| Formula | Symmetry | Case | Method | Remark | Result | observed |
|---|---|---|---|---|---|---|
| trigonal ordered Cs0.5K2.5As | P3m1, trigonal | - | revPBE0 | - | computed smallest direct gap 1.414 eV | - |
| orthorhombic BaZr4O9 | Pmmn, orthorhombic | on the lattice of BaTi4O9 | GW (G0W0@PBE) | - | computed smallest direct gap 4.692 eV | - |
| trigonal CaH2S2 | P-3m1, trigonal | on the lattice of SrH2S2 | hybrid DFT (HSE06) | - | computed smallest direct gap 4.699 eV | - |
| Tl6WO12 | R-3 | +4.5% shear strain between [11-20] and [0001] | GLLB-SC | - | computed smallest direct gap 1.092 eV | - |
| triclinic SrCaCd4Al4N8 | P1, triclinic | - | DD-RSH-CAM | - | computed smallest direct gap 1.817 eV | - |
| orthorhombic InS | Pnnm, orthorhombic | - | DFT (r2SCAN) | - | computed smallest direct gap 2.125 eV | smallest direct gap = 2.58 eV (orthorhombic, single crystal, 10 K, optical absorption) |
| tetragonal K2SnBr6 | I4/m, tetragonal | on the lattice of K2GeBr6 | HSEsol | - | computed smallest direct gap 2.671 eV; median energy of the optical transitions 8.966 eV | - |
| rhombohedral CaLa2TiO6 | R-3, rhombohedral | - | DFT (r2SCAN) | - | computed smallest direct gap 3.792 eV | - |
| Cd2Zn3Se3Te2 | R3m | - | DFT (r2SCAN) | - | computed smallest direct gap 0.383 eV | - |
| monoclinic Al2Ga2S5Se | C2, monoclinic | -0.75% biaxial strain in the (001) plane | hybrid DFT (HSE06) | - | computed smallest direct gap 2.318 eV; hole mass (harmonic mean over directions) 0.608 m_e; energy relative to the unstrained cell 1.489 meV/atom; mean in-plane stress, positive in tension -1.646 GPa | - |
| tetragonal CaAg2GeS4 | I-42m, tetragonal | -1.5% uniaxial strain along [001] | hybrid DFT (HSE06) | - | computed smallest direct gap 1.774 eV; energy relative to the unstrained cell 0.873 meV/atom; uniaxial stress, positive in tension -0.820 GPa | - |
| Ga6AlN3As4 | Imm2 | +1.12% shear strain between [010] and [001] | hybrid DFT (HSE06) | - | computed smallest direct gap 0.417 eV | - |
| urea phase IV (CH4N2O) | - | at 0.5 GPa | HSE06+D3(BJ) | doubtful: it relaxed to a cell whose proportions differ from the given one's by over 8% | computed smallest direct gap 7.174 eV; hole mass (harmonic mean over directions) 2.838 m_e | - |
| orthorhombic Na2SiS3 | Cmc2_1, orthorhombic | - | DD-r2SCANH | - | computed smallest direct gap 5.430 eV | - |
| rutile-type SiO2 | - | - | GW (G0W0@HSE06) | - | computed smallest direct gap 8.931 eV | optical gap = 8.75 eV (single crystal, 290 K, optical absorption threshold) |
| tetragonal NaLiZnTe2 | I-4m2, tetragonal | - | DFT (LDA) | - | computed smallest direct gap 1.421 eV | - |
| beta-BaCu2S2 | - | +5.4% shear strain between [001] and [100] | PBE0 | - | computed smallest direct gap 1.555 eV | unstrained BaCu2S2 (α, Pnma): band gap = 2.3 eV |
| tetragonal Al5PAs2Sb2 | I-4m2, tetragonal | - | hybrid DFT (HSE06) | - | computed smallest direct gap 1.519 eV; hole mass (harmonic mean over directions) 0.245 m_e | - |
| trigonal ZnAl2GeO6 | P-3m1, trigonal | - | HSE06+D3(BJ) | - | computed smallest direct gap 0.222 eV | - |
| Mg2As2O7 | P-1 | - | PBE0-1/3 | - | computed smallest direct gap 6.989 eV; median energy of the optical transitions 14.32 eV | - |
| orthorhombic Pb2BiTaO6 | Pmm2, orthorhombic | - | HSEsol | - | computed smallest direct gap 2.546 eV | - |
| monoclinic CuBi2S3F | P2_1/m, monoclinic | +1% uniaxial strain along [010] | DFT (PBEsol) | doubtful: the gap is so narrow that the bands may be crossed or inverted | computed smallest direct gap 0.059 eV | - |
| trigonal SrPbZn2O2S2 | P3m1, trigonal | +2.4% uniaxial strain along [11-20], other dimensions held | DD-r2SCANH | - | computed smallest direct gap 3.730 eV; median energy of the optical transitions 7.433 eV | - |
| trigonal ordered MgS0.125Se0.875 | P3m1, trigonal | -4.5% biaxial strain in the (0001) plane | GLLB-SC | - | computed smallest direct gap 4.843 eV | - |
| orthorhombic BaCu2Se2 | - | - | evGW@r2SCAN | - | computed smallest direct gap 1.279 eV; median energy of the optical transitions 4.673 eV | optical gap = 1.8 eV (roughly, at room temperature, by optical transmission and diffuse reflectance, on a polycrystal) |
| orthorhombic MgPb4Zn2Te7 | Imm2, orthorhombic | on the lattice of MgCd4Zn2Te7 | hybrid DFT (HSE06) | - | computed smallest direct gap 0.772 eV | - |
| monoclinic AgH4C2N3Se2 | P2_1/c, monoclinic | - | rVV10 | - | computed smallest direct gap 1.831 eV | - |
| monoclinic C12H12S4 | P2_1/c, monoclinic | at 1 GPa | optB88-vdW | - | computed smallest direct gap 1.319 eV | - |
| orthorhombic Sc3Ga2Al3P8 | Cmm2, orthorhombic | -1.6% biaxial strain in the (001) plane | hybrid DFT (HSE06) | - | computed smallest direct gap 1.602 eV | - |
| triclinic C14H6Br2O2 | P-1, triclinic | - | HSE06+D3(BJ) | - | computed smallest direct gap 2.223 eV | - |
| rhombohedral BiInS3 | R3m, rhombohedral | on the lattice of BiInSe3 | rVV10 | - | computed smallest direct gap 1.079 eV | BiInS3 (Pnma): band gap = 1.3 eV (film, 500 nm, optical absorption) |
| Rb2Si2Se5 | C2/c | - | hybrid DFT (HSE06) | - | computed smallest direct gap 3.513 eV | - |